Task: estimate the GGA-PBEsol result for Mn₄Al₃Si [P4/mmm, No. 123].
Answer: volume 12 Å³ per atom

Experiment gives unstrained AgAlS2 (I-42d) a volume of 20.80 Å³/atom (diffraction).
Q: What does PET-OMat-S (machine-learned potential) give for chalcopyrite AgAlS₂ (+2.4% biaxial strain in the (110) plane)?
A: The volume is 22 Å³ per atom.

Q: What does LAK give for MoTaW₄ [Cmmm, No. 65]?
A: The volume is 17 Å³ per atom.

Task: estimate the r²SCAN result for InB4N5 [I-4m2].
Answer: volume 7 Å³ per atom

Q: What does PET-OMat-S (machine-learned potential) give for Cd₂Sn₂P₃Sb [C2, No. 5]?
A: The volume is 28 Å³ per atom.

Task: estimate the GGA-PBEsol result for Li₂RuIn [F4̄3m, No. 216].
Answer: volume 15 Å³ per atom

Q: What does LDA give for Zn₂SnSiBiAs₃ [P1, No. 1]?
A: The volume is 24 Å³ per atom.

Q: What does PET-OMat-S (machine-learned potential) give for Li₂SnGeS₄ [I4̄2m, No. 121]?
A: The volume is 21 Å³ per atom.

Q: What does GGA-PBEsol give for Pb₄CdTe₂Se₃ [Cm, No. 8]?
A: The volume is 30 Å³ per atom.

Q: What does PET-MAD-S 1.6 (machine-learned potential) give for Cs₂KAc₃Te₆ [C2/m, No. 12]?
A: The volume is 44 Å³ per atom.

Q: What does optB88-vdW give for CdSiN2 [I-42d] (+1.2% biaxial strain in the (001) plane)?
A: The volume is 12 Å³ per atom.

Task: estimate the MACE-MPA-0+D3(BJ) (machine-learned potential) result for AlClIBr [P1, No. 1].
Answer: volume 29 Å³ per atom

In the lab, ZnO (P63mc) shows a volume of 11.90 Å³/atom (293 K, diffraction).
Task: estimate the r²SCAN result for ZnO [P42/mmc].
Answer: volume 12 Å³ per atom

Q: What does LDA give for CaRu₂GeAs [I4mm, No. 107]?
A: The volume is 17 Å³ per atom.

Task: estimate the LDA result for ZrZn2Ge [P4/mmm].
Answer: volume 15 Å³ per atom

Q: What does BLYP give for NbMoN [P4/nmm, No. 129] (-2% biaxial strain in the (001) plane)?
A: The volume is 13 Å³ per atom.